[HISS] potassium bismuth sulfide (KBiS2) (P-3m1): computed direct band gap = 2.732 eV; vs experiment: KBiS2 (alloy, Fm-3m): band gap = 1.23 eV (diffuse reflectance)
[DFT (PBEsol)] Pb6Se4S (C2): bulk elastic modulus = 38 GPa
[optB86b-vdW] PtNi5 (P2/m): total magnetic moment per atom = 0.56 μB per atom
[DD-r2SCANH] NS2O (P-1), at a pressure of 4 GPa: computed bandgap = 3.11 eV
[SOGGA] ScHfCu4 (P4/mmm), cell parameters taken from ScHfAu4: DOS near E_F (about ±0.2 eV) = 0.444 states/eV per atom
[DFT-LDA] ε-indium monoselenide (P-6m2), +2.4% [0001] uniaxial strain, lateral dimensions fixed: frequency of the lowest Γ-point optical mode (negative values denote imaginary frequencies) = 13.45 cm-1
[r2SCAN meta-GGA] MgTi (P-6m2) (remark: doubtful): 300 K lattice-scattering resistivity in the basal plane = 28.91 uOhm cm, ρ_ph(300 K) along c = 798.6 uOhm cm, e-ph coupling constant = 0.573, electron mean free path λ (300 K) = 8.175 nm
[r2SCAN meta-GGA] K2InBiCl6 (R3): total (electronic + ionic) dielectric constant = 18.2
[DFT-LDA] Y3Au2Ga (P4/mmm), uniaxially strained by +1.5% along [100]: DOS near E_F (about ±0.2 eV) = 0.617 states/eV per atom, strain energy per atom = 1.174 meV per atom, axial stress under uniaxial loading (tensile positive) = 1.059 GPa
[WC] Ni2In3 (P-3m1), under biaxial strain of -1% in the (11-20) plane: computed bandgap = 0.00 eV
[DFT (PBEsol)] Ce3GaN (Pm-3m): DOS near E_F (about ±0.4 eV) = 2.637 states/eV per atom, spin polarization near the Fermi level = 33.29 %, maximum atom-resolved spin moment = 0.457 μ_B
[BEEF-vdW] TlBiS2 (R3m), on the lattice of TlBiSe2: computed bandgap = 1.14 eV; vs experiment: unstrained TlBiS2 (R-3m): band gap = 0.4 eV
[DFT (PBEsol)] ordered TiGe0.5Si1.5 (Pmm2): resistivity ρ at 300 K = 19.9 uOhm cm
[DFT (PBEsol)] Mg4AsPN6 (Cm) (remark: without LO-TO splitting): ω_max(Γ) = 955 cm-1
[HSE06 hybrid DFT] Zr2Nb2CN (P2/m), cell parameters taken from Zr2Mo2CN: computed bandgap = 0.00 eV
[HSE06 hybrid DFT] MgZnSn (F-43m) (remark: doubtful: it includes the strain energy of another functional's geometry): formation enthalpy = -0.10 eV per atom
[revTPSS] Cd6SeS3Te2 (C2), +2.4% shear, axes [100] and [010]: computed direct band gap = 0.678 eV
[rVV10] TiTaNb2 (F-43m), cell parameters taken from TiTaW2: DOS near E_F (about ±0.2 eV) = 1.731 states/eV per atom, average Fermi velocity = 4.245 10⁵ m/s
[GLLB-SC] Ruddlesden-Popper barium orthoplumbate: computed bandgap = 2.69 eV; vs experiment: band gap = 1.45 eV (powder, diffuse reflectance)
[DFT (PBEsol)] PdPt5Sn2 (I4/mmm): average volume per atom = 16.0 Å³ per atom
[RS-DDH] CsRbCa2As2 (P4mm): computed bandgap = 2.15 eV
[DFT-LDA] NbSnS2Se2 (P-3m1), under biaxial strain of -1.2% in the (0001) plane: DOS near E_F (about ±0.2 eV) = 0.335 states/eV per atom, strain energy per atom = 3.271 meV per atom, average in-plane normal stress (+ tensile, − compressive) = -2.031 GPa
[DFT (PBEsol)] TiMoRu (P4/nmm): bulk elastic modulus = 229 GPa
[DFT (PBEsol)] MgZnCd2Te2Se2 (Cm) (remark: doubtful): total (electronic + ionic) dielectric constant = 10.6
[r2SCAN meta-GGA] ordered Ge0.8Sn0.2 (C2/m): frequency of the lowest Γ-point optical mode (negative values denote imaginary frequencies) = 55.82 cm-1, isotropic average of the lattice thermal conductivity tensor at 300 K = 25.58 W m⁻¹ K⁻¹, direction-averaged lattice contribution to the thermal conductivity at 300 K with every element isotopically pure = 27.69 W m⁻¹ K⁻¹
[DFT-LDA] L21 Co2FeSi: total magnetic moment per atom = 1.17 μB per atom; vs experiment: saturation moment per atom = 1.5 μB (L2_1, 5 K, bulk, prepared at 1000 C)
[r2SCAN+SOC] Zr2B (R3m): average volume per atom = 17.1 Å³ per atom
[rev-vdW-DF2] Ta3MoSi2C2 (P3m1) (remark: doubtful: it includes the strain energy of another functional's geometry): formation enthalpy = -0.50 eV per atom
[DFT (PBEsol)] Ba4PI4Br (C2/m): bulk elastic modulus = 15 GPa
[PET-OMat-S (machine-learned potential)] La3Te2S (P-3m1): average volume per atom = 31.0 Å³ per atom
[r2SCAN meta-GGA] BaYAgSTeSe (Cmc21): bulk elastic modulus = 47 GPa
[DFT (PBEsol)] V4Pt (R-3m): bulk elastic modulus = 229 GPa